Computed values

Calculations on a film, in (0001) orientation, of TaSi2 (tantalum silicide) (t ≈ 11 Å, outermost Ta atoms replaced with Mo) with GGA-PBE yield a density of states within about 0.2 eV of the Fermi level of 0.574 states/eV per atom.
With GGA-PBEsol, we obtain for the (101) face of Cu2TlSe2 (copper thallium selenide) (space group I4/mmm) (d_slab = 3.7 Å) (remark: doubtful) a density of states within about 0.2 eV of the Fermi level of 0.246 states/eV per atom.
Calculations on a 2D form of 3R-TaSe2 (space group R3m) (2 monolayers) with LDA yield a density of states within about 0.2 eV of the Fermi level of 0.772 states/eV per atom.
Calculations on a 2D form of SnSTe (space group P3m1) (3 monolayers) with rev-vdW-DF2 yield a density of states within about 0.2 eV of the Fermi level of 0.396 states/eV per atom.
Calculations on Pd4Ni2Si3 (palladium nickel silicide) (space group Amm2) with GGA-PBE yield a density of states within about 0.2 eV of the Fermi level of 0.229 states/eV per atom.
With LDA, we obtain for the (010) surface of RuIr5 (space group C2/m) (16.2 Å film) a density of states within about 0.2 eV of the Fermi level of 1.042 states/eV per atom.
With GGA-PBEsol, we obtain for Ti3CN2 (010) (space group Cmmm) (d_slab = 19.1 Å) a density of states within about 0.2 eV of the Fermi level of 0.342 states/eV per atom.
With GGA-PBE, we obtain for NiPtGeSi (010) (space group P2_1/m) (d_slab = 7.2 Å) a density of states within about 0.2 eV of the Fermi level of 0.557 states/eV per atom.
Calculations on a 2D form of TaS2 (tantalum sulfide) (space group R-3m) (5 monolayers) with r2SCAN+rVV10 yield a density of states within about 0.2 eV of the Fermi level of 0.458 states/eV per atom.
With rSCAN, we obtain for a film, in (11-20) orientation, of SrGe2 (strontium germanide) (t ≈ 8 Å, outermost Sr atoms replaced with La) a density of states within about 0.2 eV of the Fermi level of 0.496 states/eV per atom.
Calculations on intermetallic Ni3Al4 (001) (space group C2/m) (d_slab = 9.1 Å) with GGA-PBE yield a density of states within about 0.2 eV of the Fermi level of 0.569 states/eV per atom.
Calculations on TaAsBr (space group R3m) with LDA yield a density of states within about 0.2 eV of the Fermi level of 0.972 states/eV per atom and a mean Fermi velocity of 2.077 10⁵ m/s.
With GGA-PBEsol, we obtain for WMo2 (space group C2/m) a density of states within about 0.2 eV of the Fermi level of 0.541 states/eV per atom.
With LDA, we obtain for a film, in (101) orientation, of CuO (copper oxide) (t ≈ 8 Å, outermost O atoms replaced with S) a density of states within about 0.2 eV of the Fermi level of 0.522 states/eV per atom and a largest spin moment on one atom of 0.000 μB.
With GGA-PBEsol, we obtain for a film, in (110) orientation, of intermetallic LaCu2In (t ≈ 7 Å, outermost In atoms replaced with Au) a density of states within about 0.2 eV of the Fermi level of 0.625 states/eV per atom.
With GGA-PBE, we obtain for orthorhombic OsB2 (100) (d_slab = 7.2 Å) a density of states within about 0.2 eV of the Fermi level of 0.306 states/eV per atom.
Calculations on the (110) face of MgMnN2 (magnesium manganese nitride) (space group I-42d) (d_slab = 8.0 Å) with GGA-PBEsol (remark: doubtful) yield a density of states within about 0.2 eV of the Fermi level of 0.694 states/eV per atom.
Calculations on intermetallic PdAg2ZnAl4 (010) (space group Amm2) (d_slab = 5.9 Å) with GGA-PBE yield a density of states within about 0.2 eV of the Fermi level of 0.282 states/eV per atom.
Calculations on rock-salt ScN with AM05 yield a density of states within about 0.2 eV of the Fermi level of 0.032 states/eV per atom.
Calculations on the (100) surface of IrO2 (space group P42/mnm) (6.7 Å film) with GGA-PBE yield a density of states within about 0.2 eV of the Fermi level of 0.778 states/eV per atom.
Calculations on CsCl-type AlFe with PW91 yield a density of states within about 0.2 eV of the Fermi level of 1.065 states/eV per atom, a mean Fermi velocity of 3.232 10⁵ m/s, a spin polarisation near the Fermi level of -73.02 % and a largest spin moment on one atom of 0.705 μB. In the lab, it shows an ordered moment of 0 μB (for Fe).
With GGA-PBE, we obtain for tetragonal WSi2 (001) (space group I4/mmm) (d_slab = 11.7 Å) a density of states within about 0.2 eV of the Fermi level of 0.489 states/eV per atom.
With GGA-PBE, we obtain for the (110) surface of Li3Au (space group Fm-3m) (11.0 Å film) a density of states within about 0.2 eV of the Fermi level of 0.394 states/eV per atom.
With GGA-PBE, we obtain for the (101) face of HfNbO4 (hafnium niobium oxide) (space group P4/mmm) (d_slab = 5.8 Å) a density of states within about 0.2 eV of the Fermi level of 0.718 states/eV per atom.